DFT results

| Crystal | Symmetry | Case | Functional | Result | lab value |
|---|---|---|---|---|---|
| B2AsSb | No. 160 | +3% [1-100] uniaxial strain | HSE06 | computed lowest direct bandgap 1.679 eV | - |
| AlB4N5 | No. 119 | - | HSE06 | computed lowest direct bandgap 5.154 eV | - |
| AgBSe2 | No. 122 | - | HSE06 | computed lowest direct bandgap 2.647 eV | - |
| AlGa3P2As2 | No. 156 | +1.6% [1-100] uniaxial strain | r2SCAN50 | computed lowest direct bandgap 3.946 eV | - |
| KIBr2 | R-3m | - | DD-RSH-CAM | computed lowest direct bandgap 4.713 eV | - |
| Bi2Sb2STe5 | R3m | - | LDA | computed lowest direct bandgap 0.385 eV | - |
| BaSrMo2O8 | Pm | -1.6% biaxial strain in the (100) plane | HSE06 | computed lowest direct bandgap 5.711 eV; E_strain 1.211 meV atom⁻¹; ⟨σ∥⟩ (tension positive) -0.707 GPa | BaSrMo2O8 (alloy, I41/a): band gap = 4.71 eV (nanostructure, UV-visible absorption) |
| TiBaP2S8 | No. 147 | - | r²SCAN | computed lowest direct bandgap 1.103 eV | - |
| AlGa2N3 | No. 44 | +2% biaxial strain in (001), no Poisson relaxation | HSE06 | computed lowest direct bandgap 3.483 eV | AlGa2N3 (alloy, P63mc): band gap = 4.09 eV (film, photoluminescence peak) |
| SiC | No. 136 | - | PBE0 | computed lowest direct bandgap 4.589 eV | SiC (cubic, F-43m): smallest direct gap = 6.0 eV (300 K) |
| Zn2MgO3 | No. 119 | at 6 GPa | DD-RSH-CAM | computed lowest direct bandgap 4.876 eV | Zn2MgO3 (alloy, P63mc): band gap = 3.99 eV (film, optical transmission) |
| Zn2CdS2Se | No. 119 | keeping the MgZn2S2Se lattice | HSE06 | computed lowest direct bandgap 2.586 eV | - |
| GaAlSb2 | P21/m | - | r²SCAN | computed lowest direct bandgap 0.477 eV | - |
| MgHgS2 | P-4m2 | - | evGW@r2SCAN | computed lowest direct bandgap 2.529 eV | - |
| Li6PO5F | F-43m | - | GGA-PBEsol | computed lowest direct bandgap 5.322 eV | - |
| Cd2Cs2SSe2 | No. 12 | (100)-plane biaxial strain: -1% | GGA-PBEsol | computed lowest direct bandgap 1.367 eV | - |
| Mg2HgZnSe4 | I-42m | - | HSE06 | computed lowest direct bandgap 2.085 eV | - |
| Sc3Ga2N5 | No. 12 | - | HSE06 | computed lowest direct bandgap 2.447 eV | - |
| InNaTe2 | No. 122 | - | HSE06 | computed lowest direct bandgap 2.127 eV; reciprocal of the direction-averaged inverse hole effective mass 0.463 m0 | - |
| VNbMgO2F8 | No. 8 | +3.6% [100] uniaxial strain | r2SCAN+rVV10 | computed lowest direct bandgap 3.154 eV | - |
| K2InF5 | P4/mmm | - | SG4 | computed lowest direct bandgap 4.812 eV | - |
| AlGa3As2Sb2 | No. 25 | (100)-plane biaxial strain: -0.8% | HSE06 | computed lowest direct bandgap 0.824 eV; E_strain 1.426 meV atom⁻¹; ⟨σ∥⟩ (tension positive) -1.111 GPa | - |
| K5RbP2 | No. 156 | - | HSE06 | computed lowest direct bandgap 0.864 eV | - |
| LiI | No. 164 | +1% strain along [1-100], no Poisson relaxation | r²SCAN | computed lowest direct bandgap 4.870 eV | unstrained LiI (Fm-3m): band gap = 5.9 eV |
| Ca2Rb2AsSb | No. 99 | - | HSE06 | computed lowest direct bandgap 2.066 eV | - |
| Ga5InTe3Se3 | No. 8 | -1% [010] uniaxial strain | HSE06+D3(BJ) | computed lowest direct bandgap 1.681 eV; E_strain 0.630 meV atom⁻¹; stress along the uniaxial loading direction (positive for tension) -0.762 GPa | - |
| HgMg3S4 | No. 215 | at 4 GPa | GAM | computed lowest direct bandgap 2.444 eV | - |
| Ag2PtPd3S6 | No. 164 | at 8 GPa | B1WC | computed lowest direct bandgap 1.031 eV | - |
| Y2MgSiN4 | No. 121 | - | HSE06 | computed lowest direct bandgap 3.229 eV | - |
| La6WO12 | R-3 | - | DD-r2SCANH | computed lowest direct bandgap 5.558 eV | - |
| NiBaF6 | No. 166 | - | r2SCANh | computed lowest direct bandgap 3.315 eV | - |
| Al2LaYO6 | No. 148 | - | DD-RSH-CAM | computed lowest direct bandgap 7.284 eV | - |